Computed values

| Formula | Space group | Case | Functional | Remark | Result | observed |
|---|---|---|---|---|---|---|
| trigonal MgAs2O6 | #162 | -1.6% uniaxial strain along [11-20] | DFT-r2SCAN | - | lowest zone-center optical phonon frequency (negative if imaginary) 196.3 cm⁻¹ | - |
| trigonal YScCu2Ga2 | #164 | - | DFT (LDA) | - | atomic volume 16.8 Å3/atom | - |
| orthorhombic Sc3Sb2Se | #71 | -3.6% uniaxial strain along [100], other dimensions held | DFT-r2SCAN | - | mean nearest-neighbor separation 2.795 Å; shortest Se nearest-neighbour distance 2.744 Å; maximum first-shell bond length around selenium 2.885 Å | - |
| Ti3MoGe2 | P4/mmm | - | DFT-PBEsol | doubtful: differences from other cells or methods may come from unequal k-meshes, smearings or other settings | electron-phonon resistivity at 300 K 67.0 micro-ohm cm | - |
| tetragonal AlB2N3 | #119 | +1% biaxial strain in the (001) plane | DFT-HSE06 | - | calculated energy gap 4.57 eV | - |
| Ba3SrC8 | C2 | +3.6% shear strain between [100] and [010] | DFT-PBEsol | without LO-TO splitting | maximum zone-center phonon frequency (no LO-TO splitting) 1865 cm⁻¹ | - |
| monoclinic K2AuCuTe2 | #12 | - | DFT-r2SCAN | - | atomic volume 35.9 Å3/atom | - |
| Sr6STeSe4 | C2/m | - | DFT-PBEsol | - | enthalpy of formation -2.03 eV per atom | - |
| cubic copper(I) nitride | - | +0.75% biaxial strain in the (001) plane | PBEsol+D3(BJ) | without LO-TO splitting | maximum zone-center phonon frequency (no LO-TO splitting) 744 cm⁻¹ | Cu3N (cubic anti-ReO3, Pm-3m): highest zone-centre phonon = 629.1 cm⁻¹ (film, FTIR reflectivity and transmissivity) |
| tetragonal W4Nb7Mo | #139 | - | DFT (LDA) | - | density of states within about 0.4 eV of the Fermi energy 0.799 states/eV per atom | - |
| orthorhombic HfSiC2 | #26 | -3.6% biaxial strain in the (001) plane | DFT-r2SCAN | - | strain energy per atom 32.22 meV per atom; mean in-plane normal stress in the tension-positive convention -10.76 GPa | - |
| monoclinic gallium monoiodide | #12 | - | PET-OMAD-S+D3(BJ) (machine-learned potential) | - | atomic volume 34.2 Å3/atom | - |
| tetragonal CaCuPtSi2 | #119 | +2.4% biaxial strain in the (001) plane, other dimensions held | DFT-HSE06 | - | calculated energy gap 0.00 eV | - |
| MgRuAgSi | F-43m | - | DFT-PBEsol | without LO-TO splitting | maximum zone-center phonon frequency (no LO-TO splitting) 313 cm⁻¹ | - |
| trigonal TlCdBiCl6 | #149 | - | DD-r²SCANH | - | calculated energy gap 5.64 eV | - |
| orthorhombic Nb4MoN5 | #38 | - | WC | - | calculated energy gap 0.00 eV | - |
| LiCO3 | R-3c | - | DFT-r2SCAN | - | power reflection coefficient at 589 nm 15.10 %; refractive index at 589 nm 1.961; optical extinction coefficient at a wavelength of 589 nm 0.687; refractive index at 193 nm 1.340; optical extinction coefficient at a wavelength of 193 nm 0.147 | - |
| rhombohedral BaSrZnAl | #160 | - | WC | - | density of states within about 0.2 eV of the Fermi energy 1.125 states/eV per atom; mean Fermi speed 2.323 10⁵ m/s | - |
| orthorhombic Ag4Al3 | #71 | - | HISS | - | atomic volume 16.6 Å3/atom | - |
| LuCo2Ge2 | Fmmm | - | optPBE-vdW | - | atomic volume 15.5 Å3/atom | - |
| monoclinic BiSbSTe2 | #8 | - | r²SCAN+D3(BJ) | - | calculated energy gap 0.64 eV | - |
| rhombohedral Na2SiSeO6 | #146 | +1.5% biaxial strain in the (11-20) plane | r²SCAN0 | - | calculated direct band gap 6.609 eV; strain energy per atom 3.371 meV per atom; mean in-plane normal stress in the tension-positive convention 3.420 GPa | - |
| orthorhombic Pb4SSe2Te | #65 | - | DFT-HSE06 | - | calculated direct band gap 0.737 eV | - |
| orthorhombic manganese(II) sulfide | #36 | on the lattice of MnSe | DFT-r2SCAN | - | max. Γ phonon freq. (computed cell) 254.3 cm⁻¹; maximum site-projected spin moment 4.474 Bohr magnetons | unstrained MnS (α, Fm-3m): ordered moment = 5 μB (for Mn, low temperature, neutron diffraction) |